Calculated properties

CsMnVF₆ (Imma) / r²SCAN / theoretical gap between occupied and unoccupied bands at the sampled k-points (may overestimate the band gap, reported as 0 below 0.1 eV) 0.94 eV
W₅GeSi₉ (Imm2) / GGA-PBEsol / density of states within about 0.4 eV of the Fermi energy 0.142 states/eV per atom
B2 RuAl, at 5 GPa / GGA-PBE / cell parameter a 2.980 Å / ρ 8.034 g/cc / average nearest-neighbor distance 2.581 Å / d_min(Al–first shell) 2.581 Å / distance from Al to its farthest first-shell neighbor 2.581 Å / volumetric change -2.300 %; vs experiment: RuAl (Pm-3m) at ambient pressure: a = 2.992 Å (quoted from Fleischer et al.); RuAl (B2, Pm-3m) at ambient pressure: density = 7.95 g/cm³
K₃Li₃PAs (R3m) / PET-MAD-S 1.6 (machine-learned potential) / ΔHf -0.58 eV per atom